crystal, space group, case, experimental value, functional, remark, average volume per atom [A^3/atom]
Sn2S3Se, Cm, at 3 GPa, -, PBE+D3(BJ), -, 21.6
NbTaO₄, No. 31, -, -, DFT-PBEsol, -, 11.7
spinel Sn₃N₄, -, -, -, SevenNet-l3i5+D3(BJ) (machine-learned potential), -, 13.4
AlN, No. 225, -, AlN (P63mc): volume = 10.43 Å³/atom (diffraction), LAK, -, 8.2
Li₃Al₂Bi₂, No. 12, +1% biaxial strain parallel to (010), -, SevenNet-l3i5 (machine-learned potential), doubtful: it relaxed to a cell whose proportions differ from the given one's by over 8%, 25.3
Fe₄AlGaO₈, No. 216, -, -, DFT-r2SCAN, -, 10.3
RbKH₄N₂, No. 6, -, -, DFT-r2SCAN, -, 14.2
fluorite-type Al₂Cu, -, -, Al2Cu (I4/mcm): volume = 14.96 Å³/atom (diffraction), PET-MAD-S 1.6 (machine-learned potential), -, 15.9
YTlOSe, Pmm2, +1.6% biaxial strain in the (010) plane, -, PET-MAD-S 1.6 (machine-learned potential), doubtful: it relaxed to a cell whose proportions differ from the given one's by over 8%, 29.0
CoAgCu₆, No. 123, -1% biaxial strain parallel to (001), -, SevenNet-0 (machine-learned potential), -, 12.5
SrAlSiH, No. 156, -, -, SCAN, -, 19.0
WMo₂N₃, No. 12, "C2/m ordering, 33% unlike pairs", -, PET-MAD-S 1.6 (machine-learned potential), -, 10.0
Sc₂GaN₃, No. 139, -, -, DFT (LDA), -, 10.4
SnC, No. 187, -, -, DFT-PBE, -, 14.8
SbTaAs₂Cl₂, No. 156, at a pressure of 4 GPa, -, PBE+D3(BJ), -, 20.7
InB₃P₄, No. 215, uniaxial [111] strain of +1.6%, -, CHGNet 0.3.0+D3(BJ) (machine-learned potential), -, 14.0
NiGeC, No. 216, -, -, DFT-PBE, -, 12.0
TiHf₂NbSi₈, No. 25, -, -, MACE-MPA-0 (machine-learned potential), -, 15.4
InGaSeTe, R3m, -, -, PBEsol+D3(BJ), -, 27.3
4H-Au, P63/mmc, -, "Au (Fm-3m): volume = 16.88 Å³/atom (293 K, diffraction)", PET-MAD-S 1.6 (machine-learned potential), -, 17.8
Er₂FeC₄, No. 72, -, -, DFT-PBE, -, 12.6
ZrS₂, No. 225, -, -, DFT-PBEsol, -, 19.8
Ga₃AlN₃P, No. 156, -, -, PET-OMAD-S (machine-learned potential), -, 13.0
Ag2Pb, Fm-3m, -, -, DFT-PBE, -, 25.5
MnP-type FeAs, -, -, volume = 13.81 Å³/atom (diffraction), DFT-PBE, -, 13.5
MoCrO₆, No. 38, +0.75% biaxial strain parallel to (001), -, DFT-PBEsol, -, 13.8
MgSnSe₂, No. 123, -, -, r2SCAN+rVV10, -, 23.9
wurtzite HgTe, No. 186, +2.4% biaxial strain parallel to (112̄0), unstrained HgTe (F-43m): volume = 33.70 Å³/atom (diffraction), DFT-PBE, -, 37.9
MgSn₃Cd₂O₆, No. 99, at a pressure of 3 GPa, -, PBE+D3(BJ), -, 15.1
Cd₈Se₃Te₅, No. 6, "Pm ordering, 50% unlike pairs", -, bond-order (force field), -, 31.4
LaRu₃Si₂, No. 191, uniaxial [0001] strain of +3%, unstrained LaRu3Si2 (P63/m): volume = 16.55 Å³/atom (diffraction), DFT-PBE, -, 17.0
cubic BaPbO₃, -, -, BaPbO3 (C2/m): volume = 15.47 Å³/atom (diffraction), MACE-MPA-0 (machine-learned potential), -, 16.5